Computed values

Ti6Ru6OsAl [C2/m] by r²SCAN -> bulk modulus B 234 GPa
Zn2GeO4 [P4122] by r²SCAN -> bulk modulus B 187 GPa [experimental value: Zn2GeO4 (R-3): bulk modulus 117.8 GPa (powder, 295 K, synchrotron X-ray diffraction in a diamond anvil cell)]
CsKAl₆O₄N₄ [I4̄2d] by r2SCAN+rVV10 -> bulk modulus B 127 GPa
Ti₃GeSi₂ [Cmcm] by r²SCAN -> bulk modulus B 148 GPa
Th₂Tc₃CoSi₄ [Ibam] by r²SCAN -> bulk modulus B 159 GPa
Hg₂Zn₂Se₃S [Pc] by r2SCAN+rVV10 -> bulk modulus B 62 GPa
Th9O10Te8 [I4/mmm] by r2SCAN+rVV10 -> bulk modulus B 72 GPa
Sr₂BiInS₅ [Cmc2₁] by r2SCAN+rVV10 -> bulk modulus B 50 GPa
Si₃C₅ [I4̄2m] by r²SCAN -> bulk modulus B 259 GPa
LiZnSi [P6̄m2] by r²SCAN -> bulk modulus B 65 GPa
Bi₂(SO₄)₂(S₂O₃) [Cc] by r²SCAN -> bulk modulus B 47 GPa
cristobalite-type BPO4 [I-4] by r2SCAN+rVV10 -> bulk modulus B 67 GPa [experimental value: bulk modulus 56 GPa (powder, high-pressure X-ray diffraction)]
Li₃Cd₄SbTe₈ [P4̄] by r2SCAN+rVV10 -> bulk modulus B 29 GPa
Ba₂La₃Al₂O₉ [I4/mmm] by r²SCAN -> bulk modulus B 131 GPa
ScMg₂Ni [P4mm] by r²SCAN -> bulk modulus B 58 GPa
Na₂GeSeS₂ [Cmc2₁] by r²SCAN -> bulk modulus B 26 GPa
Cs2AgYCl6 [Fm-3m] by r2SCAN+rVV10 -> bulk modulus B 32 GPa
Cs₂MgCl₄ [I4/mmm] by r2SCAN+rVV10 -> bulk modulus B 24 GPa
CuGa₃Te₅ [P2₁3] by r2SCAN+rVV10 -> bulk modulus B 33 GPa
SeO₃ [R3̄c] by r2SCAN+rVV10 -> bulk modulus B 150 GPa
V2TeO8 [P-3] by r2SCAN+U+rVV10 -> bulk modulus B 32 GPa
NiZnSi [Pnma] by r²SCAN -> bulk modulus B 136 GPa
BN [R3m] by r²SCAN -> bulk modulus B 392 GPa [experimental value: BN (zinc blende, F-43m): bulk modulus 395 GPa (single crystal, 295 K, x-ray diffraction in diamond anvil cell)]
ZrCoH3 [Cmcm] by r²SCAN -> bulk modulus B 149 GPa